Calculated properties

La₂TiVO₆ in P2₁/c, no. 14 by r2SCAN → theoretical bandgap energy 0.60 eV
Na₃BiO₄ in P2/c, no. 13 by an optimally tuned hybrid with spin-orbit coupling → theoretical bandgap energy 3.43 eV; vs observed: band gap 2.61 eV (monoclinic, powder)
ScAlO₃ in C2/m, no. 12 by r2SCAN → theoretical bandgap energy 4.76 eV
SrBe₃O₄ in P6̄2c, no. 190 by HSE06 → theoretical bandgap energy 5.73 eV
KCuS in Pnma, no. 62 by r2SCAN → theoretical bandgap energy 1.95 eV
Ag₃ReO₄Se in P2₁3, no. 198 by HSE06 → theoretical bandgap energy 1.92 eV
YAl₁₂ in P6₃/m, no. 176 by r2SCAN → theoretical bandgap energy 0.00 eV
CaSb₂O₆ in P6₃/mcm, no. 193 by HSE06 → theoretical bandgap energy 4.63 eV; vs observed: CaSb2O6 (layered structure, P-31m): band gap 3.6 eV
ThW2SiC in Cmcm by HSE06 → theoretical bandgap energy 0.00 eV
CaGa₂O₄ in Pna2₁, no. 33 by G0W0 with spin-orbit coupling → theoretical bandgap energy 5.71 eV
SrIF in P4/nmm, no. 129 by HSE06 → theoretical bandgap energy 5.53 eV
Ba₂Zr₂Al₇As in P3̄m1, no. 164 by PBEsol → theoretical bandgap energy 0.00 eV
ScZr₂Ti₂N₄ in C2/m, no. 12 by r2SCAN → theoretical bandgap energy 0.00 eV
Be₂GeSiAs₄ in P2₁, no. 4 by HSE06 with spin-orbit coupling → theoretical bandgap energy 1.19 eV
TiV₂O₇ in Pa3̄, no. 205 by HSE06 → theoretical bandgap energy 3.43 eV
Bi₂Ga₄O₉ in Pbam, no. 55 by r²SCAN+rVV10 → theoretical bandgap energy 3.34 eV; vs observed: band gap 2.75 eV (powder)
Hg₂CdZnTe₄ in R3m, no. 160 by r²SCAN+rVV10 → theoretical bandgap energy 0.19 eV
TiNb5C3 in P31m by r2SCAN → theoretical bandgap energy 0.00 eV
GaAlSiS₄ in I222, no. 23 by r2SCAN → theoretical bandgap energy 3.31 eV
Ag₂AuSn in Pmmn, no. 59 by PBEsol → theoretical bandgap energy 0.00 eV
PtGe₂O₆ in P4₂/mnm, no. 136 by evGW0 → theoretical bandgap energy 3.90 eV
HgIn₂SnSe₂S₄ in I4₁/amd, no. 141 by HSE06 → theoretical bandgap energy 1.35 eV
CoVO₄ in Pnma, no. 62 by r²SCAN+U → theoretical bandgap energy 1.86 eV
HgOS in R3̄m, no. 166 by HSE06 → theoretical bandgap energy 2.93 eV